Calculated properties

HfTaC2 (Pmmn) by PET-OMAD-S (machine-learned potential) => G_Hill 169.1 GPa, Hill-averaged Young's modulus 419.2 GPa, Voigt-Reuss-Hill Poisson ratio ν_VRH 0.240, polycrystalline longitudinal sound velocity 5.976 km/s, polycrystalline transverse sound velocity 3.496 km/s, θD from elastic constants 511.2 K; vs measured: HfTaC2 (alloy, Fm-3m): Young's modulus = 549 GPa (95.7% dense)
K3Cu3Sb2 (R-3m) by DFT (PBEsol) => G_Hill 11.30 GPa, Hill-averaged Young's modulus 29.08 GPa, elastic stiffness c11 38.69 GPa, elastic stiffness c12 13.91 GPa, elastic stiffness c13 14.20 GPa
BaCaPdO4 (P2/m) by vdW-DF3-opt1 => G_Hill 44.03 GPa, Hill-averaged Young's modulus 114.4 GPa, max. Γ phonon freq. (computed cell) 490.3 1/cm, Ba2PdO4–Ca2PdO4 mixing energy (Cmmm endmembers as reference) -5.415 meV/atom, Voigt-Reuss-Hill Poisson ratio ν_VRH 0.299, polycrystalline longitudinal sound velocity 5.551 km/s
InAlPSb (Pmc21) by PET-MAD-S 1.6 (machine-learned potential) => G_Hill 27.48 GPa, Hill-averaged Young's modulus 71.10 GPa, max. Γ phonon freq. (computed cell) 415.9 1/cm, Voigt-Reuss-Hill Poisson ratio ν_VRH 0.294, calculated Vickers hardness (empirical relation) 4.149 GPa, polycrystalline longitudinal sound velocity 4.580 km/s